First-principles data

Formula	Space group	System	Method	Remark	Result	measured
Co4NiSi10	I4/mmm	-	SevenNet-l3i5 (machine-learned potential)	-	formation energy -0.48 eV per atom	-
Fe2Pt3Co3	P4mm	+1.6% biaxial strain in the (001) plane	MACE-MPA-0 (machine-learned potential)	-	energy relative to the unstrained cell 4.722 meV/atom; mean in-plane stress, positive in tension 3.262 GPa	-
half-Heusler HfNiSi	-	-3% biaxial strain parallel to (001)	LDA	-	hole mass (harmonic mean over directions) 0.672 m_e	-
monoclinic ZrPtS₄	P2/m	-	rev-vdW-DF2	-	volume 20.3 Å³ per atom	-
cubic Ni₃S₄	Fd3̄m	+3% [111] uniaxial strain, lateral dimensions fixed	r²SCAN	-	mean distance to the nearest neighbour 2.220 Å; shortest distance from S to its first shell of neighbours 2.187 Å; longest distance from S to its first shell of neighbours 2.297 Å	-
MoTe2	-	sheet, -1% biaxial strain in its plane	GGA-PBEsol	without LO-TO splitting	highest zone-center phonon 297 cm⁻¹	-
tetragonal Cu₅Co₄Ni	P4/mmm	-	GGA-PBEsol	doubtful	formation energy 0.24 eV per atom	-
orthorhombic Pt₄Pd₂Si₃	Amm2	+2.25% shear, axes [010] and [100]	GGA-PBE	-	density of states within about 0.2 eV of the Fermi level 0.232 states/eV per atom; energy relative to the unstrained cell 1.905 meV/atom; shear stress 1.851 GPa	-
MoSi3C4	P3m1	-	MS2	doubtful: it includes the strain energy of another functional's geometry	formation energy 0.12 eV per atom	-
Sr2NiNbO6	Fm-3m	-	r²SCAN	-	largest spin moment on one atom 1.080 μB	-
NaCl-type KI	-	4 GPa	HSE06@PBE	-	calculated smallest direct gap 5.369 eV	KI (Fm-3m) at ambient pressure: band gap = 6.3 eV
zinc-blende ZnS	F-43m	+1.5% shear strain between [001] and [110]	revPBE	-	calculated band gap 2.31 eV	unstrained ZnS (sphalerite, F-43m): band gap = 3.6 eV (at Γ)
tetragonal ordered HgS₀.₈Se₀.₂	I4̄m2	-	PET-OMat-S (machine-learned potential)	-	shear modulus (Hill average) 16.56 GPa; Young's modulus (Hill average) 44.46 GPa; elastic constant C11 75.27 GPa; elastic constant C12 24.63 GPa; elastic constant C13 41.21 GPa; elastic constant C33 58.70 GPa	-
rhombohedral In₆AlAs₄Sb₃	R3m	+2% biaxial strain parallel to (0001)	GGA-PBE	-	strain normal to the (0001) plane -1.111 %	-
cubic Mn	Im3̄m	-	LDA	-	density 9.010 g/cm³; mean distance to the nearest neighbour 2.361 Å; lattice constant a 2.726 Å; mean distance from the Mn site to its 8 nearest neighbours 2.361 Å	Mn (I-43m): density = 7.43 g/cm³
orthorhombic Nb₃Ru₂Al₇	Fmmm	-	LDA+SOC	-	density of states within about 0.4 eV of the Fermi level 0.707 states/eV per atom	-
rock salt ScN	-	-	rev-vdW-DF2	-	volume 11.3 Å³ per atom	volume = 11.39 Å³/atom (diffraction)
rhombohedral CoCu₂Al₂	R3m	-	LDA (VWN)	-	magnetic moment 0.16 μB per atom	-
monoclinic AuSbV₂O₇	C2	-1.5% biaxial strain parallel to (001)	GGA-PBEsol	doubtful	electron effective mass 1.76 electron masses	-
trigonal Cu₂AlGaO₄	P3̄m1	-	GGA-PBE	-	lowest optical phonon at the zone centre (negative if imaginary) 62.46 cm⁻¹	-
Mg3Hf2O7	Cmc21	-	PBE0@PBE	-	calculated band gap 6.98 eV	-
corundum-type In₂O₃	R3̄c	+3% [0001] uniaxial strain, lateral dimensions fixed	GGA-PBE	-	calculated smallest direct gap 1.084 eV	unstrained In2O3 (cubic, Ia-3): band gap = 2.8 eV (direct)
orthorhombic ordered W₀.₂₅Mo₀.₇₅S₂	Pmm2	-	HSE06@PBE	-	calculated smallest direct gap 1.959 eV	-
hexagonal ordered Cd₀.₅Zn₀.₅S	P6₃mc	-2% biaxial strain parallel to (101̄0)	GGA-PBEsol	-	volume 21.5 Å³ per atom	-